Computed values

Ba4Sb2O9 in P63/m by DFT-r2SCAN -> mass density 5.85 g/cm3, signed distance to the hull of all other phases (positive above) -21 meV/atom, crystal binding energy relative to isolated atoms 5.05 eV/atom
Ba2TiVS6(10-10) surface in P-3m1 by DFT-r2SCAN -> non-dissociative H2O adsorption energy with the r2SCAN functional -0.66 eV
Cs2CoSiO4 in Cmc21 by DFT-HSE06 -> theoretical smallest valence-to-conduction band separation at the same k-point 4.29 eV, mass density 4.57 g/cm3, signed distance to the hull of all other phases (positive above) -29 meV/atom
alpha-Zn2V2O7, Ti substituting for vanadium (Ti_{V}) by r2SCAN, against HSE06's band edges -> donor energy level below the bottom of the conduction band 3.00 eV, acceptor level position above E_v 1.23 eV, deepest defect level measured from the nearest band edge 1.23 eV
pyrochlore Bi2Ir2O7(111) surface by DFT-r2SCAN -> γ_surf 1.16 J m-2
orthorhombic BeSiN2 in Pna21 by r2SCAN+rVV10 -> average volume per atom 8.3 Å³ per atom [expt.: volume 8.36 Å³/atom (diffraction)]
ZrTiPd(102) surface in P4/nmm by r2SCAN+rVV10 -> γ_surf 2.09 J m-2
Mn3Co in Cmcm, (010) surface by DFT-r2SCAN -> γ_surf 1.88 J m-2
LiNi3AlO5(010) surface in Cm by r2SCAN+U -> γ_surf 1.00 J m-2
Hg3TeSe2 in Cc by DFT-r2SCAN -> magnetic moment per atom 0.00 Bohr magnetons per atom
CuTaO3 in Cmcm by derived from a search for surface states (r2SCAN) (remark: a learned potential puts a cut that couldn't be used 0.23 J/m² lower; the crystal distorts in a learned potential) -> semi-local surface gap normalised to the bulk value, E_g,surf/E_g,bulk 100 %
PtIn17Se27 in R3 by r2SCAN+rVV10 -> magnetic moment per atom 0.00 Bohr magnetons per atom
RbTi3NbO9 in Pmn21 by DFT-r2SCAN -> E_f -3.13 eV/atom
Zn3TeS2 in Cc by DFT-r2SCAN -> average volume per atom 22.3 Å³ per atom
BaBiBS4 in C2/m by HSE06 with spin-orbit coupling -> minimum direct gap minus fundamental gap from HSE06 with spin-orbit coupling 0.26 eV, HSE06 band gap reduction due to spin-orbit coupling 0.33 eV
Sc5CN4 in I4/m by DFT-r2SCAN -> mass density 4.17 g/cm3, signed distance to the hull of all other phases (positive above) 100 meV/atom, crystal binding energy relative to isolated atoms 6.45 eV/atom, electronic density of states at the Fermi level N(E_F) 0.28 per eV per atom
InMo6Se4S4 in P1 by r2SCAN+rVV10 -> average volume per atom 19.7 Å³ per atom
InGaS3 in P61 by DFT-HSE06 -> theoretical electronic band gap 3.20 eV [expt.: band gap 2.73 eV (imaging spectroscopic ellipsometry)]
InTaO4 in C2/m by DFT-r2SCAN -> average volume per atom 14.2 Å³ per atom [expt.: InTaO4 (P2/c): volume 11.98 Å³/atom (diffraction)]
zinc-blende BP in F-43m, (110) surface by DFT-r2SCAN -> γ_surf 2.10 J m-2
BaNb2O6(010) surface in Pbam by the study of adsorption in HSE06 (starting from r2SCAN's structures) -> OH adsorption energy (HSE06) 2.11 eV
BaZnO2 in P3121 by DFT-HSE06 -> minimum direct CB1–CB2 splitting near the CBM (HSE06, up to 5 eV) 1.47 eV
YGa7N8 in Cm by DFT-r2SCAN -> G-modulus 82 GPa, tensile modulus 213 GPa
SrCa3Ti4O12 in Pm by DFT-HSE06 -> E_f -3.26 eV/atom